strontium ferrate(IV) (SrFeO3) (#12) by r2SCAN+U => highest magnetic moment on any atom 3.74 μ_B, saturation magnetic polarisation Js 0.00 T, energy advantage of parallel spin alignment over the best alternative arrangement -23 meV per magnetic atom [experimental value: SrFeO3 (Pm-3m): saturation moment per atom = 0.7 μB (in a saturating field, 4 K, pulsed-field magnetization along [111]); SrFeO3 (perovskite, Pm-3m): ordered moment = 2.7 μB (for Fe, 77 K, helical spin structure)]
Ce2ScSi2 (#127) by DFT (PBE) => volume per atom 23.2 Å³ per atom
K2S2O6 (P-3m1) by DFT (PBE) => computed direct gap Eg^dir 4.88 eV
La2Ti2O3Se2 (I4/mmm) by DFT (r2SCAN) => volume per atom 17.6 Å³ per atom
Cs2YAlF6 (R3m) by DFT (r2SCAN) => computed electronic band gap 2.73 eV
ordered Rb0.5K0.5F2 (#125) by PBE0 => E_form -1.83 eV atom⁻¹
Cs5Co2F12 (#160) by r2SCAN+U => E_form -2.61 eV atom⁻¹
LuGeCl7 (#148) by HSEsol => computed electronic band gap 6.05 eV
Rh3Pb2S2 (R-3m) by DFT (r2SCAN) => volume per atom 19.0 Å³ per atom
NaBiCd2Se4 (P-3m1) by DFT (r2SCAN) => net magnetic moment μ 0.00 μB/atom
K2CoO3 (#12) by hybrid DFT (HSE06) => computed direct gap Eg^dir 2.99 eV, density 2.93 g/cm^3
Zn3FeSe4 (#8) by DFT (r2SCAN) => E_form -0.70 eV atom⁻¹